Calculated properties

GFN1-xTB (tight binding) predicts that WS₃ in Pm3̄m, No. 221 has a cell volume per atom of 25.4 A^3/atom. PBE+D3(BJ) gives ordered Sb₂S₁.₅Se₁.₅ in Pmc2₁, No. 26 (+2.4% uniaxial strain along [001]) a cell volume per atom of 25.0 A^3/atom. Experiment gives MoAlB (Cmcm) at ambient pressure a volume of 11.61 Å³/atom (diffraction). SevenNet-l3i5 (machine-learned potential) gives MoAlB MAB phase in Cmcm, No. 63 (at 15 GPa) a cell volume per atom of 11.0 A^3/atom. rev-vdW-DF2 predicts that Ta2TiMoS8 in Pmm2 (-0.5% biaxial strain in the (010) plane) has a cell volume per atom of 18.8 A^3/atom. SevenNet-l3i5 (machine-learned potential) gives CdMnTi₂O₆ in R3̄, No. 148 (R-3 order with 100% unlike pairs) a cell volume per atom of 11.7 A^3/atom. PET-MAD-S 1.6 (machine-learned potential) gives ordered Sc₀.₅In₀.₂₅Al₀.₂₅N in Pmmm, No. 47 a cell volume per atom of 10.9 A^3/atom. PET-OMat-S (machine-learned potential) gives Cu2SSe in R-3m a cell volume per atom of 15.6 A^3/atom. In the lab, SiC (P3m1) shows a volume of 10.34 Å³/atom (diffraction). PET-OMAD-S+D3(BJ) (machine-learned potential) predicts that 21R-SiC in R3m has a cell volume per atom of 10.2 A^3/atom. In the lab, unstrained Ta2O5 (Pmmm) shows a volume of 12.73 Å³/atom (diffraction). RPBE predicts that Ta₂O₅ in Cmmm, No. 65 (+2% biaxial strain in the (100) plane) has a cell volume per atom of 14.6 A^3/atom. GFN1-xTB (tight binding) predicts that PbRu₃O₈ in Cmmm, No. 65 (-0.5% biaxial strain in the (001) plane) has a cell volume per atom of 11.5 A^3/atom. r2SCAN+D3(BJ) predicts that Ba2P in R-3m has a cell volume per atom of 49.7 A^3/atom. DFT (PBE) predicts that HfNb₃N₄ in Imm2, No. 44 (+1% biaxial strain in the (100) plane) has a cell volume per atom of 11.1 A^3/atom. r2SCAN meta-GGA predicts that AuBiF₄ in Cmmm, No. 65 has a cell volume per atom of 19.2 A^3/atom. DFT (PBEsol) gives Cs₂AgCoF₆ in Fm3̄m, No. 225 a cell volume per atom of 16.4 A^3/atom. PBE+U gives GdCu3In3 in Pmmn a cell volume per atom of 19.9 A^3/atom. PET-OMat-S (machine-learned potential) gives LaAl₇N₈ in P4/mmm, No. 123 a cell volume per atom of 10.2 A^3/atom. When LaMg (Pm-3m) is measured, the volume is 31.29 Å³/atom (diffraction). r2SCAN meta-GGA predicts that B2 LaMg in Pm3̄m, No. 221 has a cell volume per atom of 31.5 A^3/atom. DFT-LDA predicts that InGa₂N₃ in P3m1, No. 156 has a cell volume per atom of 12.3 A^3/atom. In the lab, PtAl2 (Fm-3m) shows a volume of 17.20 Å³/atom (diffraction). r2SCAN meta-GGA predicts that PtAl₂ in I4/mmm, No. 139 has a cell volume per atom of 15.0 A^3/atom. SevenNet-0 (machine-learned potential) gives HfZr3Se8 in Amm2 a cell volume per atom of 23.8 A^3/atom. rev-vdW-DF2 gives NbReS₂Se₂ in P6̄m2, No. 187 a cell volume per atom of 19.2 A^3/atom. DFT (PBEsol) predicts that GaAlNP in R3m, No. 160 (at 2.5 GPa) has a cell volume per atom of 14.8 A^3/atom. rVV10 gives WSn₂S₆ in P3̄m1, No. 164 a cell volume per atom of 21.9 A^3/atom. SevenNet-l3i5 (machine-learned potential) gives Al₂PBi in R3̄m, No. 166 a cell volume per atom of 21.4 A^3/atom. DFT (PBEsol) gives SnGe in Imm2 (-1.2% biaxial strain in the (100) plane) a cell volume per atom of 28.2 A^3/atom. DFT (PBE) predicts that GeSi2 in I-4m2 (+1% uniaxial strain along [001]) has a cell volume per atom of 21.5 A^3/atom. PBE+U predicts that K₂Ti₄Cr₂O₁₃ in C2/m, No. 12 has a cell volume per atom of 12.8 A^3/atom. DFT-LDA gives Zr₃Te₂S in R32, No. 155 (+1.6% biaxial strain in the (0001) plane) a cell volume per atom of 21.6 A^3/atom. PET-OMAD-S (machine-learned potential) predicts that ordered Ga₀.₅Al₀.₅N in Pm, No. 6 has a cell volume per atom of 8.9 A^3/atom. DFT-LDA gives Zr₃Si₂ in P4/mbm, No. 127 a cell volume per atom of 17.9 A^3/atom. PET-OMAD-S (machine-learned potential) gives In₂AlN₃ in P3m1, No. 156 a cell volume per atom of 13.8 A^3/atom. In the lab, InAs (F-43m) shows a volume of 27.79 Å³/atom (diffraction). PET-MAD-S 1.6 (machine-learned potential) gives InAs in Immm, No. 71 a cell volume per atom of 23.0 A^3/atom.